Computed values

* monoclinic BaIn$_2$(P$_2$O$_7$)$_2$ (space group C2/c, monoclinic): r2SCAN meta-GGA high-frequency relative permittivity 2.76, lattice contribution to the permittivity ε$_{latt}$ 7.00, RI 1.66, refractive index anisotropy (Δn) 0.024, normal-incidence reflectance below the band gap 0.062, electronic part of the polarisability (α$_{el}$) 24.9 Å³ per formula unit
* In7IrVO8 (space group F-43m): HSE06 hybrid DFT high-frequency relative permittivity 6.18, RI 2.49, refractive index anisotropy (Δn) 0.000, normal-incidence reflectance below the band gap 0.182, electronic part of the polarisability (α$_{el}$) 39.9 Å³ per formula unit
* orthorhombic rubidium tetrachlorocuprate (Rb$_2$CuCl$_4$) (space group Cmce, orthorhombic): r2SCAN+rVV10 and HSE06 high-frequency relative permittivity 2.94, lattice contribution to the permittivity ε$_{latt}$ 3.08, RI 1.72, refractive index anisotropy (Δn) 0.030, normal-incidence reflectance below the band gap 0.069, electronic part of the polarisability (α$_{el}$) 18.1 Å³ per formula unit
* Ru2SeS3 (space group P21): r2SCAN meta-GGA high-frequency relative permittivity 15.0, lattice contribution to the permittivity ε$_{latt}$ 3.49, RI 3.87, refractive index anisotropy (Δn) 0.048, normal-incidence reflectance below the band gap 0.347, electronic part of the polarisability (α$_{el}$) 18.4 Å³ per formula unit
* monoclinic sodium yttrium oxide (NaYO$_2$) (space group C2/c, monoclinic): HSE06 hybrid DFT high-frequency relative permittivity 3.28, RI 1.81, refractive index anisotropy (Δn) 0.083, normal-incidence reflectance below the band gap 0.083, electronic part of the polarisability (α$_{el}$) 5.60 Å³ per formula unit
* rhombohedral RbSmS$_2$ (space group R$\bar{3}$m, rhombohedral): r2SCAN and r2SCAN+rVV10 high-frequency relative permittivity 4.54, lattice contribution to the permittivity ε$_{latt}$ 7.09, RI 2.13, refractive index anisotropy (Δn) 0.243, normal-incidence reflectance below the band gap 0.130, electronic part of the polarisability (α$_{el}$) 14.6 Å³ per formula unit
* Sr3CaTe4 (space group Cmmm): HSE06 hybrid DFT high-frequency relative permittivity 5.40, RI 2.32, refractive index anisotropy (Δn) 0.001, normal-incidence reflectance below the band gap 0.159, electronic part of the polarisability (α$_{el}$) 40.6 Å³ per formula unit
* orpiment (arsenic trisulfide): r2SCAN and r2SCAN+rVV10 high-frequency relative permittivity 6.90, lattice contribution to the permittivity ε$_{latt}$ 2.53, RI 2.63, refractive index anisotropy (Δn) 0.619, normal-incidence reflectance below the band gap 0.201, electronic part of the polarisability (α$_{el}$) 18.7 Å³ per formula unit; vs measured: electronic permittivity = 7.5, refractive index = 3.02 (at 671 nm, greatest principal value, principal index alpha in lithium light), size of the birefringence = 0.6 (orpiment, at 589 nm)
* Cs4Au6S5 (space group P31m): HSE06 hybrid DFT high-frequency relative permittivity 4.19, RI 2.05, refractive index anisotropy (Δn) 0.214, normal-incidence reflectance below the band gap 0.118, electronic part of the polarisability (α$_{el}$) 58.1 Å³ per formula unit
* La6MgSn2S14 (space group P3): r2SCAN meta-GGA high-frequency relative permittivity 6.45, lattice contribution to the permittivity ε$_{latt}$ 11.3, RI 2.54, refractive index anisotropy (Δn) 0.020, normal-incidence reflectance below the band gap 0.189, electronic part of the polarisability (α$_{el}$) 86.8 Å³ per formula unit
* ScAl2CON (space group R-3m): r2SCAN meta-GGA high-frequency relative permittivity 6.70, lattice contribution to the permittivity ε$_{latt}$ 12.3, RI 2.59, refractive index anisotropy (Δn) 0.214, normal-incidence reflectance below the band gap 0.196, electronic part of the polarisability (α$_{el}$) 10.4 Å³ per formula unit
* tetragonal K$_2$ScSi$_4$O$_{10}$F (space group I4/m, tetragonal): HSE06 hybrid DFT high-frequency relative permittivity 2.39, RI 1.54, refractive index anisotropy (Δn) 0.023, normal-incidence reflectance below the band gap 0.046, electronic part of the polarisability (α$_{el}$) 19.4 Å³ per formula unit